First-principles data

Q: What does BEEF-vdW give for Se substituting for O (next to 2 Al and 2 Mg) in MgAl2O4 (Cmcm) (1 in 40)?
A: The calculated widest gap near the Fermi level is 3.301 eV and the calculated gap between filled and empty levels is 3.301 eV.

Task: estimate the PBEsol+U result for Pd substituting for Cu in delafossite CuGaO2 (R-3m) (25% Pd).
Answer: calculated widest gap near the Fermi level 0.460 eV and calculated gap between filled and empty levels 0.000 eV
When undoped CuGaO2 (R-3m) is measured, the band gap is 2.55 eV (powder, optical absorption).

Q: What does r2SCAN0 give for BaAl4O7 (#31)?
A: The calculated widest gap near the Fermi level is 7.213 eV and the calculated gap between filled and empty levels is 7.213 eV.

Task: estimate the DFT (LDA) result for the point defect Ge_Al in Y2ScAlN4 (#82) (1/4 substitution).
Answer: calculated widest gap near the Fermi level 1.910 eV and calculated gap between filled and empty levels 0.000 eV

Q: What does hybrid DFT (HSE06) give for the point defect Te_Cd in wurtzite cadmium(II) sulfide (#186) (1/24 substitution)?
A: The calculated widest gap near the Fermi level is 1.310 eV and the calculated gap between filled and empty levels is 1.310 eV.
In the lab, undoped CdS (greenockite, P63mc) shows a band gap of 2.4 eV.

Task: estimate the rMS-RPBEl result for Zn7S4Se3 (#146).
Answer: calculated widest gap near the Fermi level 2.124 eV and calculated gap between filled and empty levels 2.124 eV

Q: What does r2SCANh give for the neutral point defect W_Mo (next to 3 S and 3 Te) in WMo2S5Te (#156) (36 atoms per supercell)?
A: The calculated widest gap near the Fermi level is 0.330 eV and the calculated gap between filled and empty levels is 0.330 eV.

Task: estimate the hybrid DFT (HSE06) result for the point defect Sc_Sn in Sn6SiO8 (#119) (1/12 substitution).
Answer: calculated widest gap near the Fermi level 1.730 eV and calculated gap between filled and empty levels 0.000 eV

Task: estimate the HISS result for 2H-BaNiO3 (P63/mmc).
Answer: calculated widest gap near the Fermi level 3.806 eV and calculated gap between filled and empty levels 3.806 eV

Task: estimate the DD-RSH-CAM result for the neutral point defect V_Zr in Zr2TiGeO8 (#12) (36 atoms per supercell).
Answer: calculated widest gap near the Fermi level 3.261 eV, calculated gap between filled and empty levels 3.261 eV, net spin moment of the cell 4 μB and largest spin moment on one atom 0.798 μB

Q: What does GW (G₀W₀@PBE) give for the neutral point defect Al_In (site 5 of 5) in In5AlP5As (#6) (24 atoms per supercell)?
A: The calculated widest gap near the Fermi level is 1.324 eV and the calculated gap between filled and empty levels is 1.324 eV.

Q: What does hybrid DFT (HSE06) give for CdAl4As4Se (#160)?
A: The calculated widest gap near the Fermi level is 2.248 eV and the calculated gap between filled and empty levels is 2.248 eV.

Task: estimate the r2SCAN+D3(BJ) result for the point defect In_Sn (site 2 of 2) in TiSn4S10 (#164) (1/16 substitution) (remark: doubtful: the cells may differ in a second way, such as a distortion that only some of them made, so their differences needn't come from the stated change).
Answer: calculated widest gap near the Fermi level 0.638 eV and calculated gap between filled and empty levels 0.000 eV

Q: What does DD-r2SCANH give for Fr2PdBr6 (Fm-3m)?
A: The calculated widest gap near the Fermi level is 2.621 eV and the calculated gap between filled and empty levels is 2.621 eV.

Task: estimate the TPSS result for a neutral K vacancy (19-fold site) in KGa3 (F222) (24-atom cell).
Answer: calculated widest gap near the Fermi level 0.224 eV and calculated gap between filled and empty levels 0.000 eV

Q: What does HSE12 give for Re substituting for Ta (site 1 of 2) in BiTaO4 (P-1) (1 in 4) (remark: doubtful: the cell isn't fully relaxed)?
A: The calculated widest gap near the Fermi level is 1.735 eV, the calculated gap between filled and empty levels is 1.735 eV, the net spin moment of the cell is 2 μB and the largest spin moment on one atom is 1.023 μB.
Experimentally, undoped BiTaO4 (P-1) has a band gap of 2.77 eV (powder, UV-visible diffuse reflectance).

Task: estimate the B3PW91 result for the point defect Br_Cl in ThTlTe2Cl (#2) (1/6 substitution).
Answer: calculated widest gap near the Fermi level 2.555 eV and calculated gap between filled and empty levels 2.555 eV

Q: What does EV93 give for a neutral Pb vacancy (next to 3 S and 3 Se) in MgPb2S2Se (P3m1) (24-atom cell)?
A: The calculated widest gap near the Fermi level is 1.185 eV and the calculated gap between filled and empty levels is 0.378 eV.

Task: estimate the TASK result for scheelite-type lutetium vanadate.
Answer: calculated widest gap near the Fermi level 3.295 eV and calculated gap between filled and empty levels 3.295 eV
Measurements on LuVO4 (I41/amd) find a band gap of 3.87 eV (luminescence excitation spectra).

Task: estimate the hybrid DFT (HSE06) result for Al5As4Sb (Cm).
Answer: calculated widest gap near the Fermi level 1.520 eV and calculated gap between filled and empty levels 1.520 eV

Task: estimate the DFT (LDA) result for As substituting for S (site 2 of 6) in W2S3Te (P3m1) (1 in 18) (remark: doubtful).
Answer: calculated widest gap near the Fermi level 0.284 eV

Task: estimate the r2SCAN+D4 result for the neutral point defect Se_S in Ba2Cu2SSe2 (#12) (28 atoms per supercell).
Answer: calculated widest gap near the Fermi level 1.280 eV and calculated gap between filled and empty levels 1.280 eV

Q: What does hybrid DFT (HSE06) give for the point defect Hf_Ga in wolframite-type gallium orthotantalate (#13) (x_Hf = 25%)?
A: The calculated widest gap near the Fermi level is 4.701 eV and the calculated gap between filled and empty levels is 0.000 eV.
As measured, undoped GaTaO4 (P2/c) has a band gap of 4.61 eV (powder, diffuse reflectance).

Task: estimate the r2SCAN+D3(BJ)-ATM result for CuCNS (P63mc).
Answer: calculated widest gap near the Fermi level 2.114 eV and calculated gap between filled and empty levels 2.114 eV
Experimentally, it has a band gap of 3.6 eV.

Task: estimate the HISS result for the neutral point defect Cs_Rb in CsRbHgSn (#38) (32 atoms per supercell).
Answer: calculated widest gap near the Fermi level 0.644 eV and calculated gap between filled and empty levels 0.644 eV

Task: estimate the DD-r2SCANH result for the point defect Sn_Ge in Ta2GeO6 (#9) (1/4 substitution).
Answer: calculated widest gap near the Fermi level 3.789 eV and calculated gap between filled and empty levels 3.789 eV

Q: What does DD-RSH-CAM give for Mg2ZrTiO6 (#99)?
A: The calculated widest gap near the Fermi level is 7.216 eV and the calculated gap between filled and empty levels is 7.216 eV.

Task: estimate the hybrid DFT (HSE06) result for the point defect P_S (site 2 of 3) in Pb8S7Se (#65) (1/14 substitution).
Answer: calculated widest gap near the Fermi level 0.568 eV and calculated gap between filled and empty levels 0.000 eV

Q: What does SCAN+rVV10 give for KCdCO3F (#188)?
A: The calculated widest gap near the Fermi level is 3.547 eV and the calculated gap between filled and empty levels is 3.547 eV.
Experimentally, KCdCO3F (P-6m2) has an optical gap of 5.46 eV (powder, UV-vis diffuse reflectance).

Q: What does hybrid DFT (HSE06) give for the point defect Se_As in chalcopyrite zinc tin diarsenide (#122) (1/16 substitution)?
A: The calculated widest gap near the Fermi level is 0.540 eV and the calculated gap between filled and empty levels is 0.000 eV.
In the lab, undoped ZnSnAs2 (I-42d) shows a band gap of 0.73 eV.

Task: estimate the HISS result for an isolated sheet of AcFBrI.
Answer: calculated widest gap near the Fermi level 5.088 eV and calculated gap between filled and empty levels 5.088 eV

Task: estimate the r2SCANh result for SbTe (#164) (remark: doubtful).
Answer: calculated widest gap near the Fermi level 0.224 eV and calculated gap between filled and empty levels 0.224 eV